DFT results

- GeZrO4 (space group Cmmm): MACE-MPA-0+D3(BJ) (machine-learned potential) volume per atom 11.4 Å³ per atom [measured: GeZrO4 (I41/a): volume = 10.41 Å³/atom (diffraction)]
- Cs2PbSnCl6 (space group P4/mmm): DFT-PBE computed E_gap 1.41 eV
- ordered W0.5Mo0.5N (space group Imm2), (100) surface, thickness t = 4.3 Å: DFT-PBEsol surface energy σ 2.32 J/m2
- AgLiH4N2 (space group Fdd2): PET-MAD-S 1.6 (machine-learned potential) (remark: doubtful: it relaxed to a cell whose proportions differ from the given one's by over 8%) volume per atom 13.4 Å³ per atom
- ZnS (space group R3m), (11-20) surface, 9.6 Å film: DFT-PBE surface energy σ 0.39 J/m2
- ordered Mg0.5Zn0.5SiO3 (space group R3): HSE06@PBE computed E_gap 6.29 eV
- MoCoSi (space group F-43m), neutral H interstitial, simulation box of 24 atoms: DFT-PBE net spin magnetisation per cell 4.016 Bohr magnetons
- YCl (space group R-3m), sheet, 3 layers: DFT-PBEsol computed E_gap 0.00 eV
- C (carbon) (space group Fmmm), sheet, thickness 1 layer: DFT (r2SCAN) (remark: doubtful) electron work function 4.31 eV [measured: C (graphene, P63/mmc): work function = 4.34 eV (monolayer, film)]
- Na2MgC2O6 (space group R-3): DFT (r2SCAN) (remark: doubtful: it includes the strain energy of another functional's geometry) formation energy -2.04 eV atom⁻¹
- MnFeSSe (space group Pmm2), sheet, 1 layer: HSEsol (remark: doubtful: the cells may be in different spin or electronic states, so their differences needn't come from the stated change) net spin moment 1.04 μ_B/atom
- Hf2CN (space group R-3m), biaxial ε_∥ = -0.5% in (0001) ∥ {111}_cubic: DFT (LDA) electronic DOS in a window of about ±0.4 eV centered on the Fermi energy 0.235 states/eV per atom
- SrAg2 (space group Imma): DFT (r2SCAN) electronic DOS in a window of about ±0.4 eV centered on the Fermi energy 0.357 states/eV per atom
- NbW2MoSe8 (space group Pmm2), neutral O interstitial, simulation box of 24 atoms: GFN1-xTB (tight binding) electronic DOS in a window of about ±0.4 eV centered on the Fermi energy 0.115 states/eV per atom
- InSb (indium antimonide), (100) film, thickness of about 12 Å, with substitution of the outermost Sb by N: DFT-PBEsol electronic DOS in a window of about ±0.2 eV centered on the Fermi energy 0.417 states/eV per atom
- InGaAlBSb4 (space group Cm): DFT-PBEsol (remark: doubtful: it includes the strain energy of another functional's geometry) ΔE_mix vs. Cm InGaAl2Sb4 and Cm InGaB2Sb4 40.02 meV atom⁻¹
- Ba2IrO4 (space group I4/mmm), neutral Ba interstitial, pure-element reservoirs, 35-atom supercell: DFT-PBEsol (remark: doubtful: it includes the strain energy of another functional's geometry) ΔE_f 1.13 eV
- LiAuCu (space group Imma), Li-site Al, 8.33% Al substitution: DFT-PBE electronic DOS in a window of about ±0.4 eV centered on the Fermi energy 0.313 states/eV per atom
- Li3N (lithium nitride) (space group P6/mmm), (10-10) surface, thickness t = 15.6 Å: PET-OMat-S (machine-learned potential) surface energy σ 0.51 J/m2
- anti-CdI2-type dititanium oxide, (10-11) surface, thickness t = 11.4 Å: DFT (r2SCAN) surface energy σ 1.82 J/m2
- ZrVN2 (space group R-3m): DFT-PBEsol volume per atom 10.1 Å³ per atom
- YScGeSiO7 (space group P1): DFT (r2SCAN) ΔE_mix vs. Cm Sc2GeSiO7 and Cm Y2GeSiO7 -4.582 meV atom⁻¹
- calcite calcium carbonate, neutral O vacancy defect, pure-element reservoirs, 30-atom supercell: DFT (LDA) (remark: doubtful: it includes the strain energy of another functional's geometry) ΔE_f 5.56 eV
- LiBiO3 (space group R-3): rSCAN computed E_gap 1.61 eV [measured: LiBiO3 (Pccn): optical gap = 1.7 eV (diffuse reflectance)]